Ca2MgAg4Cd3 [P-4m2] by r²SCAN → DOS near E_F (about ±0.2 eV) 0.407 states/eV per atom
Pt4Pd2Ge3 [#38], -1% [010] uniaxial strain by PET-OMat-S (machine-learned potential) → average volume per atom 15.7 Å³ per atom
NiCuCo4W2 [#129] by r²SCAN → ρ_calc 13.03 g/cm3, avg. NN distance r_NN 2.513 Å, unit cell dimension a 3.665 Å, unit-cell parameter c 13.77 Å, avg. NN distance at the Co site (12 neighbors) 2.540 Å
calcium dioxide (CaO2) [#33] by GGA-PBEsol → formation enthalpy -2.09 eV/atom; vs measured: CaO2 (C11, I4/mmm): formation enthalpy = -652.7 kJ/mol (298.15 K)
ordered Sn0.3Ge0.4Si0.3 [#44], ε_biax = +1.5% in the (001) plane by HSE → longest center-to-vertex distance in the Si coordination polyhedron 2.595 Å, ε_zz (z normal to the (001) plane) -1.131 %
Al5CoTi2 [#123], under 3 GPa by EAM (force field) → average volume per atom 15.6 Å³ per atom
InCoFe [#107] by SevenNet-0 (machine-learned potential) (remark: doubtful: it relaxed to a cell whose proportions differ from the given one's by over 8%; without LO-TO splitting) → maximum zone-center phonon frequency (no LO-TO splitting) 235 cm^-1
VRb2Cl2Br4 [#139], ↑↑ spin arrangement by GGA-PBEsol → DOS near E_F (about ±0.4 eV) 0.437 states/eV per atom, spin polarization near the Fermi level 98.23 %, largest atomic spin magnetic moment 1.048 μB
Zn3Hg2Cd3S8 [#156], -0.5% [0001] uniaxial strain by r²SCAN → average volume per atom 23.3 Å³ per atom
SnAg2Mn [#225] by LDA → formation enthalpy 0.30 eV/atom
ordered NbS1.5Te0.5, atomically thin sheet, uniaxial strain of +1.6% parallel to the shortest primitive vector by r²SCAN → resulting in-plane strain in the transverse direction -0.474 %
Lu2Sr3O5Te [#123] by TASK → hole effective mass (harmonic mean over directions) 0.732 m_0
CdCu2SiS4 [#40] by r²SCAN → formation enthalpy -0.50 eV/atom
Ca5Bi2O2 [P4/mmm], +2.4% biaxial strain in the (001) plane by r²SCAN → absorption edge at α = 10 μm⁻¹ 1.902 eV, power reflection coefficient at 589 nm 30.11 %, n(589 nm) 3.285, optical extinction coefficient at a wavelength of 589 nm 0.663, n(193 nm) 1.203, optical extinction coefficient at a wavelength of 193 nm 1.747
ordered Hg0.5Zn0.5Se [#6] by GGA-PBEsol → configurational energy relative to the ordered Cm structure containing 58% unlike pairs 3.377 meV per atom
Pt2HfSe5Te [#156], ε_biax = +1.5% in the (0001) plane by r2SCAN+rVV10 → average volume per atom 23.5 Å³ per atom
PtAg2CuAl4 [P3m1] by PET-OMat-S (machine-learned potential) (remark: without LO-TO splitting) → maximum zone-center phonon frequency (no LO-TO splitting) 332 cm^-1
BiCaSe2F [#129] by HSE → ρ_calc 5.929 g/cm3, avg. NN distance r_NN 2.592 Å, unit cell dimension a 4.050 Å, unit-cell parameter c 14.55 Å, avg. NN distance at the Ca site (4 neighbors) 2.401 Å
Al3CrZn2O8 [#166] by HSE → largest atomic spin magnetic moment 2.887 μB
LaCoZn3 [Pm-3m], at 15 GPa by SCAN → DOS near E_F (about ±0.2 eV) 0.550 states/eV per atom
RuY [#221] by PET-OMAD-S (machine-learned potential) → bulk modulus K 111 GPa
NiAs-type CrS [P63/mmc], on the lattice of NbS by GGA-PBEsol → magnetic moment per atom 1.51 μ_B/atom
TiPt [#166] by GGA-PBEsol → ρ_calc 13.16 g/cm3, avg. NN distance r_NN 2.743 Å, unit cell dimension a 2.835 Å, unit-cell parameter c 13.20 Å, shortest interatomic distance involving Pt 2.743 Å
Mn4WTa5 [#123], under 3 GPa by GGA-PBEsol → average volume per atom 14.3 Å³ per atom
AlZn4Hf5 [#123] by r²SCAN → computed VBM–CBM gap 0.00 eV
Cd2Zn2SSe2Te [#38] by B1WC → absorption edge at α = 10 μm⁻¹ 3.225 eV, power reflection coefficient at 589 nm 20.48 %, n(589 nm) 2.644, optical extinction coefficient at a wavelength of 589 nm 0.147, n(193 nm) 2.061, optical extinction coefficient at a wavelength of 193 nm 2.148
lead metastannate (PbSnO3) [#140] by GGA-PBEsol → computed E_g (direct) 2.144 eV; vs measured: PbSnO3 (Fd-3m): band gap = 2.8 eV (powder, UV-vis diffuse reflectance)
PICl6 [#113] by r2SCAN+D4 → median of the energy distribution of optical transitions 8.355 eV
Sb6AlN3As4 [#160] by HSE → DOS near E_F (about ±0.4 eV) 0.158 states/eV per atom
NiZr6Ge2 [#189] by PBEsol+DMFT → largest local d moment surviving at long times in the paramagnet 0.047 μB, largest unscreened (instantaneous) d-shell local moment 1.073 μB, quasi-particle mass in units of the bare band mass 1.017
WTl3O3F3 [#146], under 8 GPa by TASK (remark: doubtful) → conduction-band effective mass 1.40 m_0
Cs2NiRhS4 [P2/c], -3% uniaxial strain along [010], other dimensions held by r²SCAN → DOS near E_F (about ±0.4 eV) 0.295 states/eV per atom, spin polarization near the Fermi level 94.24 %, largest atomic spin magnetic moment 0.940 μB, E_strain 7.959 meV per atom, uniaxial stress (tension positive) -3.826 GPa